DFT results

In1 Ir2 Y2 [Immm] (+3% biaxial strain in the (100) plane) was studied in HSE06 (remark: without LO-TO splitting), where its highest-frequency Γ mode without LO–TO splitting equals 191 1/cm.
Within SevenNet-l3i5 (machine-learned potential), Al3 W1 [Pm3̄m] (on the lattice of TiAl3) (remark: without LO-TO splitting) is found to have a highest-frequency Γ mode without LO–TO splitting of 314 1/cm.
FrAg3S2 [P-3m1] was studied in GGA-PBEsol, where its average volume per atom equals 31.1 Å³ per atom.
Within PET-OMAD-S+D3(BJ) (machine-learned potential), Hf2 S2 Se4 Sn1 [P3m1] (+1.5% biaxial strain in the (0001) plane) (remark: without LO-TO splitting) is found to have a highest-frequency Γ mode without LO–TO splitting of 322 1/cm.
Ir2 Mg4 Sc3 Y1 [Amm2] (-2.25% biaxial strain in the (010) plane) was studied in MS-B86bl, where its calculated band gap equals 0.00 eV.
Y3ZrCo6Al2 [R3m] was studied in r2SCAN+rVV10, where its average volume per atom equals 15.2 Å³ per atom.
Ga3 N1 P1 Sb1 [P3m1] was studied in GGA-PBEsol, where its formation energy equals -0.01 eV/atom.
Cd2 S3 Te2 Zn3 [Cm] was studied in PET-OMat-S (machine-learned potential), where its average volume per atom equals 25.9 Å³ per atom.
Co2 La2 Si1 Sn1 [P4mm] was studied in LDA, where its electronic DOS in a window of about ±0.2 eV centered on the Fermi energy equals 0.931 states/eV per atom, its spin polarisation near the Fermi level equals -7.98 % and its highest spin moment of any atom equals 0.655 Bohr magnetons.
When Zn0.75Mg0.25S (alloy, P63mc) is measured, the band gap is 3.95 eV (film, 300 K, optical transmission). Within B1WC, Mg1 S4 Zn3 [R3m] is found to have a calculated band gap of 3.26 eV.
Within SG4, TiNbGaC [P63mc] is found to have a calculated band gap of 0.00 eV.
Ge1 Si3 [P3̄m1] was studied in PET-OMAD-S (machine-learned potential), where its average volume per atom equals 20.6 Å³ per atom.
As1 Ga4 P3 [P3m1] (-0.5% biaxial strain in the (11-20) plane) was studied in PET-MAD-S 1.6 (machine-learned potential), where its average volume per atom equals 20.7 Å³ per atom.
Sr2LaTaO6 [R-3] was studied in r²SCAN, where its electron effective mass equals 0.72 m_e.
stannite-type Ag₂ZnSnS₄ was studied in PET-OMat-S (machine-learned potential), where its average volume per atom equals 23.5 Å³ per atom.
C1 Ga1 Ta1 Ti1 [P3̄m1] (on the lattice of HfTaGaC) was studied in GGA-PBEsol, where its electronic DOS in a window of about ±0.2 eV centered on the Fermi energy equals 0.332 states/eV per atom.
Within LDA (VWN), Mn1 Ni4 Sc1 [F4̄3m] is found to have an electronic DOS in a window of about ±0.2 eV centered on the Fermi energy of 0.909 states/eV per atom, a spin polarisation near the Fermi level of -40.59 % and a highest spin moment of any atom of 3.743 Bohr magnetons.
Within GGA-PBEsol, Zr3Ir2PdAl3 [P-62m] is found to have a resistivity ρ at 300 K of 53.1 μΩ cm.
Cu1 Ru3 Ti4 [Pmmm] (on the lattice of Ti4Co3Cu) was studied in r²SCAN, where its mean NN distance equals 2.597 angstrom and its mean Ru-site bond distance (CN = 8) equals 2.607 angstrom.
Al2 Mo1 Ni1 [Fm3̄m] (+1% biaxial strain in the (001) plane) was studied in EAM (force field), where its lowest zone-center optical phonon frequency (negative if imaginary) equals 162.8 1/cm.
BaAu2Ni [R-3m] was studied in r²SCAN, where its formation energy equals -0.38 eV/atom.
Au3 V1 [P4/mmm] was studied in PET-MAD-S 1.6 (machine-learned potential) (remark: not the ground state), where its G_VRH equals 33.51 GPa, its polycrystalline Young's modulus (Hill) equals 92.87 GPa, its elastic stiffness c11 equals 207.4 GPa, its elastic stiffness c12 equals 105.3 GPa, its elastic stiffness c13 equals 113.7 GPa and its elastic stiffness c33 equals 151.7 GPa.
In the lab, Ga2 O4 Sr1 (P21/c) shows a volume of 14.42 Å³/atom (diffraction). Ga2 O4 Sr1 [P2₁/m] was studied in r²SCAN, where its average volume per atom equals 12.1 Å³ per atom.
RbCdInCl6 [P312] was studied in SevenNet-l3i5 (machine-learned potential), where its lowest zone-center optical phonon frequency (negative if imaginary) equals 35.65 1/cm.